First-principles data

[TPSSh] AuAgSr2O4 (C2/m): calculated band gap = 1.5 eV
[rVV10] 1T-titanium disulfide, +2% uniaxial strain along [11-20]: calculated band gap = 0.0 eV; vs expt.: unstrained TiS2 (C6 (CdI2 type), P-3m1): optical gap 0.7 eV (298 K, near-stoichiometric, slightly Ti-rich)
[r2SCAN+D3(BJ)] Sc2Cu2STe3 (C2), +1.5% biaxial strain in the (100) plane, other dimensions held: strain energy = 4.081 meV/atom, mean in-plane normal stress in the tension-positive convention = 1.838 GPa
[HSE06+BSE] Na2Hf2O5 (C2/m), +1.5% uniaxial strain along [100]: binding energy Eb of the lowest-energy direct exciton = 0.717 eV, photon energy of the first optically allowed exciton resonance = 4.339 eV, refractive index at 589 nm including excitonic effects = 1.825
[DFT-HSE06] SnWO4 (Pnna), +0.5% biaxial strain in the (001) plane: average volume per atom = 14 A^3/atom; vs expt.: unstrained SnWO4 (Pnna): volume 13.65 Å³/atom (diffraction)
[evGW@r2SCAN] Li3BrICl (Cc): calculated smallest direct gap = 7.587 eV
[HISS+SOC] TlBaO6I (P312): calculated band gap = 4.4 eV
[MACE-MPA-0 (machine-learned potential)] Cu2CdSnSeTe3 (Cm), +3% uniaxial strain along [010], other dimensions held: strain energy = 5.817 meV/atom, tension-positive uniaxial stress = 2.038 GPa
[rVV10] RuNiZnGa (F-43m): density of electronic states g(E) within roughly 0.2 eV on either side of the Fermi level = 0.425 states/eV per atom, avg. Fermi velocity vF = 4.999 10⁵ m/s, shear modulus (VRH average) = 67.92 GPa, polycrystalline Young's modulus (Hill) = 179.6 GPa, C11 = 227.1 GPa, C12 = 138.3 GPa
[DFT-PBEsol] ReSrF6 (R-3): total magnetic moment per atom = 0.4 μ_B/atom
[WC] Cs2LiInCl6 (P-3m1): calculated band gap = 3.5 eV
[HISS] tetragonal silver indium sulfide, +2% uniaxial strain along [100]: calculated band gap = 2.1 eV; vs expt.: unstrained AgInS2 (chalcopyrite, I-42d): band gap 1.88 eV (300 K, direct)
[WC] inverse perovskite InSc3C: density of electronic states g(E) within roughly 0.4 eV on either side of the Fermi level = 0.330 states/eV per atom
[vdW-DF3-opt1] ZnCd2Se3 (I-4m2), at 1.5 GPa: average volume per atom = 25 A^3/atom
[DFT (LDA)] W2Al (P-3m1): density of electronic states g(E) within roughly 0.2 eV on either side of the Fermi level = 0.493 states/eV per atom, avg. Fermi velocity vF = 6.059 10⁵ m/s
[HSE06+D3] Sc2H2ClBr3 (P3m1): average volume per atom = 19 A^3/atom
[DFT-r2SCAN] Y10PN (P2/m), +3% biaxial strain in the (001) plane, other dimensions held: minimum optical phonon frequency ω_min at the Γ point (imaginary modes negative) = 32.71 cm^-1
[PET-OMAD-S (machine-learned potential)] ZrMoSiGe (Pmm2) (remark: doubtful: it relaxed to a cell whose proportions differ from the given one's by over 8%; without LO-TO splitting): highest optical phonon frequency at Γ = 407 cm^-1
[DFT-r2SCAN] Cu2Te2S (C2/m), -3% biaxial strain in the (001) plane: density of electronic states g(E) within roughly 0.2 eV on either side of the Fermi level = 0.495 states/eV per atom, strain energy = 6.799 meV/atom, mean in-plane normal stress in the tension-positive convention = -1.510 GPa
[LAK] half-Heusler PtMgSb: density of electronic states g(E) within roughly 0.4 eV on either side of the Fermi level = 0.410 states/eV per atom
[DFT-PBEsol] GeO2 (Fddd): calculated band gap = 2.4 eV; vs expt.: GeO2 (rutile, P42/mnm): band gap 4.68 eV (10 K, optical absorption)
[DFT-PBEsol] ZnTi2N (P6_3/mmc), +2% biaxial strain in the (0001) plane, other dimensions held: minimum optical phonon frequency ω_min at the Γ point (imaginary modes negative) = 81.35 cm^-1
[DFT-r2SCAN] InGa2N3 (Imm2), at 5 GPa: calculated band gap = 1.2 eV
[DFT-PBEsol] AlZnAu2In (P3m1): average volume per atom = 19 A^3/atom
[B1WC] ZrS3 (P21/m), -2.4% biaxial strain in the (001) plane: calculated smallest direct gap = 1.800 eV; vs expt.: unstrained ZrS3 (ZrSe3 type, P21/m): smallest direct gap 2.57 eV (single crystal, E perpendicular to b, optical absorption)
[PET-OMAD-S (machine-learned potential)] bismuth tantalate (C2): average volume per atom = 15 A^3/atom; vs expt.: BiTaO4 (Pnna): volume 13.72 Å³/atom (diffraction)
[DFT-PBEsol] FeCaOSe (P2_1): shear modulus (VRH average) = 26.84 GPa, polycrystalline Young's modulus (Hill) = 70.89 GPa, Poisson's ratio from the Hill-averaged bulk and shear moduli = 0.321, aggregate compressional wave velocity VP = 4.800 km/s, vt (polycrystal) = 2.466 km/s, Debye temperature from elastic constants = 314.0 K
[rev-vdW-DF2] Mo2Ta8TiHf (P-1): density of electronic states g(E) within roughly 0.4 eV on either side of the Fermi level = 1.232 states/eV per atom
[TASK] AuKS2 (P4/mbm): directionally averaged hole effective mass (harmonic mean) = 2.121 mₑ
[MACE-MPA-0 (machine-learned potential)] Hf3ZrCN3 (Pm-3m) (remark: without LO-TO splitting): highest optical phonon frequency at Γ = 495 cm^-1
[DFT-r2SCAN] WTaNb4 (P2/m): average volume per atom = 18 A^3/atom
[DFT-PBEsol] BaPbNb2N2O4 (I4mm) (remark: doubtful: the cell and its end members may not have kept one structure): ΔE_mix vs. I4cm PbNbNO2 and I4cm BaNbNO2 = 4.726 meV/atom